Within LDA+U, MoNbTi₂O₈ in C2/m (at 2 GPa) is found to have a net moment of 0.2 μB/atom.

Within PW91, LiAg₃ in I4/mmm is found to have a density of states within about 0.2 eV of the Fermi level of 0.279 states/eV per atom and a mean Fermi velocity of 11.07 10⁵ m/s.

NaAsF₄ in Cmmm was studied in GGA-PBE (remark: doubtful: it includes the strain energy of another functional's geometry), where its energy of formation equals -2.2 eV/atom.

Cr₃MoO₁₂ in I4mm was studied in RPBE (remark: doubtful: it relaxed to a cell whose proportions differ from the given one's by over 8%), where its volume equals 17 Å³/atom.

BaNi₂As₂O₈ in R3̄ (on the lattice of BaNi2P2O8) was studied in PW91, where its net moment equals 0.0 μB/atom.

Rb₂K₃Cl₅ in C2/m (+2.4% biaxial strain in the (010) plane) was studied in GGA-PBEsol, where its lattice constant a equals 16.48 Å, its lattice constant b equals 5.244 Å, its lattice constant c equals 6.744 Å, its density equals 2.757 g/cm³, its mean distance to the nearest neighbour equals 3.248 Å and its shortest distance from Rb to its first shell of neighbours equals 3.302 Å.

defect chalcopyrite CdGa₂Se₄ (-3% biaxial strain in the (001) plane) was studied in GGA-PBEsol, where its mean electron mass equals 0.12 m_e. As measured, unstrained CdGa2Se4 (I-4) has an electron mass of 0.14 m_e (single crystal, 13 K, analysis of measured exciton spectra).

GaAl3As4 in Cm (+1.5% shear strain between [001] and [010]) was studied in GGA-PBE, where its mean electron mass equals 0.13 m_e.

Within WC, PtNi₃Ge₂Si₂ in Pm (at 6 GPa) is found to have a calculated band gap of 0.0 eV.

Within PET-OMAD-S (machine-learned potential), Li2PbNSb in P4/mmm (remark: without LO-TO splitting) is found to have a top optical phonon of 354 cm-1.

NbZrN₂ in P6̄m2 was studied in GGA-PBE, where its density of states within about 0.2 eV of the Fermi level equals 0.394 states/eV per atom.

Within GGA-PBE, Al3Fe in Pm-3m (-3.6% biaxial strain in the (110) plane, other dimensions held) (remark: doubtful) is found to have a mean distance to the nearest neighbour of 2.587 Å, a shortest distance from Fe to its first shell of neighbours of 2.587 Å and a longest distance from Fe to its first shell of neighbours of 2.684 Å.

Ge₄SSe₃ in Pm was studied in LDA, where its calculated smallest direct gap equals 0.914 eV.

Within HSE06@PBE, a sheet of HgI2 is found to have a calculated band gap of 2.8 eV.

Mn₆IrPtN₂ in P4/mmm was studied in PET-OMat-S (machine-learned potential), where its shear modulus (Hill average) equals 59.22 GPa, its Young's modulus (Hill average) equals 145.6 GPa, its elastic constant C11 equals 153.6 GPa, its elastic constant C12 equals 62.18 GPa, its elastic constant C13 equals 48.01 GPa and its elastic constant C33 equals 183.1 GPa.

Cu4GaVO8 in I-4m2 was studied in GGA-PBEsol, where its volume equals 11 Å³/atom.

hexagonal ZnSe was studied in GGA-PBE (remark: without LO-TO splitting), where its top optical phonon equals 203 cm-1. In experiments on ZnSe (zinc blende, F-43m), the highest zone-centre phonon is 205 cm⁻¹ (powder, 300 K, Raman scattering).

CuCl₂ in Pnnm was studied in rev-vdW-DF2, where its longest distance from Cu to its first shell of neighbours equals 2.267 Å.

PdCo₅ in P6̄m2 (+2.4% biaxial strain in the (11-20) plane, other dimensions held) was studied in GGA-PBE (remark: doubtful), where its energy relative to the unstrained cell equals 17.35 meV/atom.

Within GGA-PBEsol, Mg₂BiSbN₄ in I4̄m2 is found to have a density of 7.305 g/cm³, a mean distance to the nearest neighbour of 2.286 Å, a lattice constant a of 4.589 Å, a lattice constant c of 9.401 Å and a mean distance from the Sb site to its 6 nearest neighbours of 2.297 Å.

Within GGA-PBEsol, Hf₆MoGa₂ in P6̄2m is found to have a volume of 19 Å³/atom.

wurtzite GaN (+1% uniaxial strain along [11-20]) was studied in Stillinger-Weber (force field), where its volume equals 12 Å³/atom. In the lab, unstrained GaN (P63mc) shows a volume of 11.52 Å³/atom (diffraction).

Within GGA-PBEsol, SiC in P3m1 (+2.25% shear strain between [0001] and [1-100]) is found to have a lowest optical phonon at the zone centre (negative if imaginary) of 161.1 cm⁻¹, a mean electronic relative permittivity of 7.167 and a long-wavelength refractive index (mean over directions) of 2.677. Experiment gives unstrained SiC (3C, F-43m) an electronic permittivity of 6.52. Experiment gives unstrained SiC (phase not stated) a refractive index of 2.55.

Y₃Al₂BN₆ in P3m1 was studied in LAK, where its mean electron mass equals 0.28 m_e.